Computed values

rhombohedral Pb3Zn2S5 (R-3m, no. 166)
functional: r²SCAN
average volume per atom: 22.1 Å^3/atom

Cd5Se4Te (I4/m)
functional: optB88-vdW
heat of formation: -0.46 eV atom⁻¹

Ge3Si7 (R3m)
functional: MACE-MPA-0 (machine-learned potential)
remark: without LO-TO splitting
highest Γ-point phonon frequency: 413 cm^-1
experiment: Ge3Si7 (alloy, Fd-3m): highest zone-centre phonon = 499 cm⁻¹ (film, Raman)

orthorhombic CoCu (Amm2, no. 38)
functional: PBEsol
lowest zone-center optical phonon frequency (negative if imaginary): 119.7 cm^-1

monoclinic Y4VP2Se (P2/m, no. 10)
functional: BEEF-vdW
density of states N(E) averaged over approximately E_F ± 0.2 eV: 0.481 states/eV per atom
spin polarization near E_F: 22.42 %
largest atomic spin magnetic moment: 2.955 Bohr magnetons

rhombohedral potassium metaniobate (R3m, no. 160)
functional: PBEsol
heat of formation: -2.60 eV atom⁻¹
experiment: KNbO3 (orthorhombic perovskite, Amm2): formation enthalpy = -1336 kJ/mol (powder, 298 K, oxide melt solution calorimetry with thermochemical cycle)

cubic ScNiCuZn (F-43m, no. 216)
functional: PBEsol
average volume per atom: 13.7 Å^3/atom

MgTiRhGa (F-43m)
functional: MS1
directional harmonic mean hole mass ⟨1/m_h*⟩⁻¹: 0.824 m_0

hexagonal Ru2Co (P6_3/mmc, no. 194), cell parameters taken from Fe2Co
functional: SevenNet-l3i5 (machine-learned potential)
lowest zone-center optical phonon frequency (negative if imaginary): -67.36 cm^-1

rhombohedral Na2LiAg3C6 (R32, no. 155), +1.5% [11-20] uniaxial strain
functional: r²SCAN
average strain perpendicular to the loading direction: -0.539 %

rhombohedral Sc2GeSb (R-3m, no. 166), cell parameters taken from Sc2SnSb
functional: OFR2
density of states N(E) averaged over approximately E_F ± 0.2 eV: 0.563 states/eV per atom
average Fermi velocity: 4.934 10⁵ m/s

hexagonal SrCuP (P6_3/mmc, no. 194), cell parameters taken from BaCuP
functional: PET-MAD-S 1.6 (machine-learned potential)
lowest zone-center optical phonon frequency (negative if imaginary): 75.31 cm^-1

tetragonal NbAg4 (I4/m, no. 87)
functional: PET-OMat-S (machine-learned potential)
heat of formation: 0.28 eV atom⁻¹

cubic RuAl2 (Fm-3m, no. 225)
functional: vdW-DF-C09
density of states N(E) averaged over approximately E_F ± 0.2 eV: 0.423 states/eV per atom
average Fermi velocity: 7.482 10⁵ m/s

NiAg3In2 (P-3m1)
functional: PET-OMat-S (machine-learned potential)
remark: without LO-TO splitting
highest Γ-point phonon frequency: 151 cm^-1

cubic AgTeF6 (Fm-3m, no. 225)
functional: HSE06
heat of formation: -1.77 eV atom⁻¹